RuCuNi (I4mm) by LDA → density of states within about 0.2 eV of the Fermi level 1.212 states/eV per atom, mean Fermi velocity 2.872 10⁵ m/s
Cd2AsCl (P3m1), uniaxial strain ε = -2% along [0001] by MACE-MPA-0 (machine-learned potential) (remark: doubtful: it relaxed to a cell whose proportions differ from the given one's by over 8%) → energy relative to the unstrained cell 0.592 meV/atom, uniaxial stress, positive in tension -0.271 GPa
K6TaNbO16 (C2), -2% isotropic strain within the (001) plane by PBE → volume 15.7 Å³ per atom
Al2GaBAs4 (P-42m) by r2SCAN+rVV10 → mean electron mass 0.22 electron masses
Sn4S5Se3, two-dimensional crystal, uniaxial strain ε_yy = -0.5%, y in-plane and ⊥ shortest lattice vector by LDA → mean distance to the nearest neighbour 2.580 Å, height between the outermost atoms 3.065 Å, shortest distance from Sn to its first shell of neighbours 2.547 Å, longest distance from Sn to its first shell of neighbours 2.663 Å, transverse strain in the plane 0.127 %
GeSi2 (I-4m2), uniaxial strain ε = +1% along [001] by GW (G0W0@PBE) → calculated band gap 0.99 eV
CoNiSi4 (P4/mmm) by LDA → energy of formation -0.57 eV per atom
FePtB2 (Amm2), fixed FeNiB2 cell by LDA → net moment 0.04 μB per atom
Fe3CoPtNi (P4mm), -0.5% isotropic strain within the (001) plane by PBEsol → volume 11.7 Å³ per atom
Mo2S3Se, two-dimensional crystal, fixed Sn2S3Se cell by LDA (remark: doubtful) → density of states within about 0.2 eV of the Fermi level 0.479 states/eV per atom
Hf3NbC4 (R-3m) by MACE-MPA-0 (machine-learned potential) (remark: without LO-TO splitting) → top optical phonon 695 cm⁻¹
MgCd3O4 (Pmm2), at 10 GPa by PBE → volume 12.1 Å³ per atom
Y2Sc2InN5 (R3m), +1.5% biaxial strain in (0001), no Poisson relaxation by PBEsol → hole mass (harmonic mean over directions) 0.606 m_e, energy relative to the unstrained cell 7.859 meV/atom, mean in-plane stress, positive in tension 6.550 GPa
AlVO4 (I4_1/a) by r2SCAN → calculated band gap 2.16 eV
Sn3CGe2 (I-4m2), +0.75% biaxial strain in the (001) plane by r2SCAN+rVV10 → density of states within about 0.2 eV of the Fermi level 0.135 states/eV per atom
PbBi2TiO6 (R3) by HSE06 → calculated smallest direct gap 3.325 eV
CdSeMoO6, two-dimensional crystal, isotropic in-plane strain of -3% by LDA → calculated smallest direct gap 3.388 eV
SrTaNO2 (Pmm2) by PBEsol → energy relative to the C2/m structure 42.58 meV/atom
Ru6GeSn (R-3m) by PBEsol → energy of formation 0.17 eV per atom
Al6N2As3Sb (P3m1), fixed Ga6N2As3Sb cell by LDA (remark: doubtful: the result may have an error that comes from the set-up or the analysis) → mean distance from the Al site to its first shell of neighbours 2.259 Å
CdZnS2 (P-4m2) by PBEsol → energy relative to the R3m structure -15.29 meV/atom
In4GaBi5 (R3m) by PBE (remark: doubtful) → density of states within about 0.2 eV of the Fermi level 0.134 states/eV per atom
Sr2SnTiO6 (I4/m) by r2SCAN → volume 12.6 Å³ per atom
antifluorite Mg2Sn by optB88-vdW (remark: without LO-TO splitting) → top optical phonon 225 cm⁻¹ [expt.: highest zone-centre phonon 221 cm⁻¹ (antifluorite, ceramic, 300 K, Raman spectroscopy)]